Calculated properties

Fe₂Pd₅In (space group P4/mmm, tetragonal) was studied in DFT-r2SCAN, where its cell volume per atom equals 14.9 Å^3/atom. VRuP (space group Pnma, orthorhombic) was studied in DFT-r2SCAN, where its cell volume per atom equals 13.2 Å^3/atom. Na₂Be₃Al₂F₁₄ (space group P-1, triclinic) was studied in r2SCAN+rVV10, where its cell volume per atom equals 13.1 Å^3/atom. Within vdW-DF-cx, MgSnTe2 (space group P4/mmm) is found to have a cell volume per atom of 29.1 Å^3/atom. Within DFT-r2SCAN, LiAlF₄ (lithium tetrafluoroaluminate) (space group C2/m, monoclinic) is found to have a cell volume per atom of 16.2 Å^3/atom. Within r2SCAN+rVV10, Ba₂CuSbF₂ (space group R3m, rhombohedral) is found to have a cell volume per atom of 24.3 Å^3/atom. Within r2SCAN+rVV10, ZnC2O4 (space group P21/c) is found to have a cell volume per atom of 10.1 Å^3/atom. Within DFT-PBE, LiZrCuP2 (space group P3m1) is found to have a cell volume per atom of 15.9 Å^3/atom. SrCaTi₂O₆ (space group Pmn2₁, orthorhombic) (spin polarisation off) was studied in DFT-r2SCAN, where its cell volume per atom equals 11.6 Å^3/atom. CoAsO₄ (space group I4₁md, tetragonal) was studied in DFT-PBEsol, where its cell volume per atom equals 8.9 Å^3/atom. ZrNb2Os (space group P42/mmc) was studied in DFT (LDA), where its cell volume per atom equals 17.1 Å^3/atom. Within DFT-r2SCAN, Li5Sr4Ta7O24 (space group R3) is found to have a cell volume per atom of 12.1 Å^3/atom. Within DFT-r2SCAN, Ta₂CrOs (space group Fm-3m, cubic) is found to have a cell volume per atom of 15.3 Å^3/atom. LaOs2SiP (space group I4mm) was studied in optB86b-vdW, where its cell volume per atom equals 17.4 Å^3/atom. FeSeS (space group Pmn2₁, orthorhombic) was studied in DFT-r2SCAN, where its cell volume per atom equals 14.9 Å^3/atom. Within r2SCAN+rVV10, 3R-tantalum carbosulfide is found to have a cell volume per atom of 15.9 Å^3/atom. Within r2SCAN+rVV10, RuSi₄P₄ (space group P1, triclinic) is found to have a cell volume per atom of 16.7 Å^3/atom. BiSbI₂ (space group C2/m, monoclinic) was studied in r2SCAN+rVV10, where its cell volume per atom equals 39.9 Å^3/atom. In4Te4SeS (space group P1) was studied in r2SCAN+rVV10, where its cell volume per atom equals 33.5 Å^3/atom. MgPdBi (space group F-43m, cubic) was studied in DFT-r2SCAN, where its cell volume per atom equals 22.5 Å^3/atom. In experiments on TiH2 (Fm-3m), the volume is 7.42 Å³/atom (diffraction). Within DFT-r2SCAN, TiH₂ (titanium hydride) (space group P6₃mc, hexagonal) is found to have a cell volume per atom of 7.3 Å^3/atom. Within r2SCAN+rVV10, CsScI₄ (space group I-4, tetragonal) is found to have a cell volume per atom of 45.7 Å^3/atom. LiCuSnSe₃ (space group Cm, monoclinic) was studied in DFT-HSE06, where its cell volume per atom equals 24.6 Å^3/atom. Experimentally, CaAuSb (P63/mmc) has a volume of 23.85 Å³/atom (diffraction). Within DFT-r2SCAN, CaAuSb (space group P6₃/mmc, hexagonal) is found to have a cell volume per atom of 25.6 Å^3/atom. In experiments on NaCuSe (P4/nmm), the volume is 19.11 Å³/atom (diffraction). NaCuSe (space group P4/nmm) was studied in DFT-r2SCAN, where its cell volume per atom equals 18.7 Å^3/atom. Within DFT-r2SCAN, Ti₂VB₄C (space group R-3m, rhombohedral) is found to have a cell volume per atom of 8.6 Å^3/atom. Within DFT-PBEsol, SrRhPb₃ (space group P4/nmm, tetragonal) is found to have a cell volume per atom of 28.1 Å^3/atom. Li₂NiH₂ (space group I4/mmm, tetragonal) was studied in DFT-r2SCAN, where its cell volume per atom equals 8.4 Å^3/atom. RhBe (space group P2₁3, cubic) was studied in DFT-r2SCAN, where its cell volume per atom equals 11.0 Å^3/atom. Nb₂N (diniobium nitride) (space group I4₁/amd, tetragonal) was studied in DFT-r2SCAN, where its cell volume per atom equals 13.3 Å^3/atom. Within DFT-r2SCAN, SbBO3 (space group P21/c) is found to have a cell volume per atom of 14.1 Å^3/atom. Within r2SCAN+rVV10, CsNaSb₂S₄ (space group P2/c, monoclinic) is found to have a cell volume per atom of 29.3 Å^3/atom.